{"formula": "MgPbF₆", "sg": "Fm3̄m", "xc": "HSE06", "volume per atom [A^3/atom]": 16.5, "measured": "MgPbF6 (R-3): volume = 13.88 Å³/atom (diffraction)"}
{"formula": "Cd₃Zn₂S₄Se", "sg": "R3m", "case": "under uniaxial strain of -0.5% in the [112̄0] direction", "xc": "BEEF-vdW", "volume per atom [A^3/atom]": 24.7}